First-principles data

CoCuGaAs (#31) by RPBE → N(E) within ~0.2 eV of EF 0.405 states/eV per atom
MgAu2Al (#194), (10-10) surface plane, t_film = 7.6 Å by r²SCAN+D3(BJ)-ATM (remark: doubtful) → N(E) within ~0.2 eV of EF 0.356 states/eV per atom
Sr2MnO4, (001) thin film, around 12 angstroms thick, outermost strontium swapped out for barium by DFT (PBE) (remark: doubtful) → N(E) within ~0.2 eV of EF 0.079 states/eV per atom, spin polarization near EF 99.93 %
NiPS3 (#12), 2D slab, 2L by PBE+D3(BJ) (remark: not the ground state) → N(E) within ~0.2 eV of EF 0.265 states/eV per atom, spin polarization near EF -2.72 %, largest local magnetic moment (spin contribution) 1.202 μB
Ta3V2C5 (#71), (001) surface plane, t_film = 15.3 Å by DFT (PBE) → N(E) within ~0.2 eV of EF 0.536 states/eV per atom
MoP2 (Cmc21) by r²SCAN+rVV10 → N(E) within ~0.2 eV of EF 0.159 states/eV per atom
LiZrTa (#194), (10-10) surface plane, t_film = 12.4 Å by optB88-vdW → N(E) within ~0.2 eV of EF 1.051 states/eV per atom
LuN, (001) film, about 10 Å thick, with Ti for the outermost Lu by PW91 → N(E) within ~0.2 eV of EF 0.326 states/eV per atom
WPI (#186), 2D slab, 2L by PBE+D3(BJ) → N(E) within ~0.2 eV of EF 0.497 states/eV per atom
γ-TiAl (P4/mmm) by DFT (PBEsol) → N(E) within ~0.2 eV of EF 0.928 states/eV per atom, Fermi-surface average of vF 3.607 10⁵ m/s
InP, (110) film, about 8 Å thick, with Al for the outermost In by DFT (PBEsol) → N(E) within ~0.2 eV of EF 0.295 states/eV per atom
Ni2GeSi (#4) by DFT (PBE) → N(E) within ~0.2 eV of EF 0.371 states/eV per atom
hcp Ag, (11-20) surface plane, t_film = 8.6 Å by DFT (PBEsol) → N(E) within ~0.2 eV of EF 0.269 states/eV per atom
B82-Zr2Al (P63/mmc), (11-20) surface, 7.3 Å film by DFT (PBEsol) → N(E) within ~0.2 eV of EF 1.304 states/eV per atom
HfSeTe (#164) by DFT-LDA → N(E) within ~0.2 eV of EF 0.233 states/eV per atom
HfTiC2 (#166), (11-20) surface plane, t_film = 9.4 Å by DFT (PBE) → N(E) within ~0.2 eV of EF 0.343 states/eV per atom
Cu3Se2 (#113), (100) surface plane, t_film = 9.4 Å by DFT (PBEsol) → N(E) within ~0.2 eV of EF 0.674 states/eV per atom
NbW (#65), (100) surface plane, t_film = 8.0 Å by DFT (PBE) → N(E) within ~0.2 eV of EF 0.984 states/eV per atom
AlBP2 (C2/m), (100) surface, 5.9 Å film by DFT (PBE) → N(E) within ~0.2 eV of EF 0.164 states/eV per atom
Heusler Ru2FeSn by DFT (PBEsol) → N(E) within ~0.2 eV of EF 0.650 states/eV per atom, Fermi-surface average of vF 3.407 10⁵ m/s, spin polarization near EF 60.07 %, largest local magnetic moment (spin contribution) 3.032 μB; vs experiment: ordered moment = 3.16 μB (for Fe, at 15 K, by neutron diffraction, on a powder)
ZrVWC2 (#160), (11-20) surface plane, t_film = 4.6 Å by r2SCAN meta-GGA → N(E) within ~0.2 eV of EF 0.477 states/eV per atom
Mo2N (R-3m), (10-11) surface, 7.4 Å film by DFT (PBEsol) → N(E) within ~0.2 eV of EF 0.661 states/eV per atom
MnAu2 (#139), (001) surface plane, t_film = 4.3 Å by DFT (PBEsol) → N(E) within ~0.2 eV of EF 0.411 states/eV per atom, spin polarization near EF -22.34 %, largest local magnetic moment (spin contribution) 4.088 μB
SrCu2Sb2 (P4/nmm) by optB88-vdW → N(E) within ~0.2 eV of EF 0.325 states/eV per atom